DFT results

WSiC2 (P3m1, No. 156), (11-20) surface, slab thickness = 4.6 Å by GGA-PBEsol → WF 4.49 eV
WMo2Si6 (tungsten molybdenum silicide) (C222, No. 21), gallium substitutional on silicon (Ga_Si) (next to 4 Mo, 5 Si and 1 W), 1 in every 24 substituted by PET-OMAD-S (machine-learned potential) → substitutional energy 0.26 eV
tetragonal sodium tantalate (P4/mbm, No. 127) by MACE-MPA-0 (machine-learned potential) → atomic volume 12.3 Å³ per atom; vs experiment: NaTaO3 (Pnma): volume = 11.74 Å³/atom (diffraction)
BaTeS2 (P-421m), (100) surface, 3.6 Å film by MACE-MPA-0+D3(BJ) (machine-learned potential) → specific surface energy 0.57 J/m2